Computed values

| Compound | Space group | System | Method | Remark | Result | observed |
|---|---|---|---|---|---|---|
| Sc<sub>2</sub>SbAsO<sub>6</sub> | R3m, #160 | -0.8% biaxial strain in the (10-10) plane | DFT-PBEsol | - | volume 14.3 Å3/atom | - |
| AgIO<sub>3</sub> (silver iodate) | R3m, #160 | - | DFT-PBEsol | doubtful: two programs disagree under PBEsol | hole effective mass (harmonic mean over directions) 1.154 m₀ | - |
| Li<sub>2</sub>Nb<sub>2</sub>Se<sub>3</sub>S | P3m1, #156 | - | DFT-HSE06 | - | calculated smallest direct gap 1.508 eV | - |
| GeAsSe | Pnna, #52 | - | r2SCAN+D3(BJ) | - | volume 25.7 Å3/atom | volume = 24.94 Å³/atom (diffraction) |
| Ta<sub>3</sub>W<sub>4</sub>Ti | Pmm2, #25 | - | DFT-HSE06 | doubtful: it includes the strain energy of another functional's geometry | heat of formation 0.10 eV/atom | - |
| Hf<sub>2</sub>ZrCN<sub>2</sub> | P3m1, #156 | -1.5% uniaxial strain along [11-20] | SevenNet-l3i5 (machine-learned potential) | without LO-TO splitting | ω<sub>max</sub>(Γ) 548 1/cm | - |
| In<sub>2</sub>SbSe | P4/mmm, #123 | on the lattice of In2SbTe | DFT-PBEsol | without LO-TO splitting | ω<sub>max</sub>(Γ) 134 1/cm | - |
| Ba<sub>2</sub>Li<sub>3</sub>Ge | R-3m, #166 | - | AM05 | - | mean density of states in a window of roughly ±0.2 eV centred on E<sub>F</sub> 1.086 states/eV per atom | - |
| NbZrSnSe<sub>6</sub> | R3, #146 | - | rVV10 | - | compression modulus 32 GPa | - |
| Hf<sub>2</sub>IrSi<sub>2</sub> | Immm, #71 | - | r2SCAN+rVV10 | - | mean density of states in a window of roughly ±0.2 eV centred on E<sub>F</sub> 0.499 states/eV per atom | - |
| Ru<sub>3</sub>RhAl<sub>4</sub> | Pmmm, #47 | - | r2SCAN+rVV10 | - | mean density of states in a window of roughly ±0.2 eV centred on E<sub>F</sub> 0.631 states/eV per atom | - |
| Cs<sub>2</sub>ZnF<sub>5</sub> | P4/mmm, #123 | - | HSE03 | - | calculated E<sub>g</sub> 0.00 eV | - |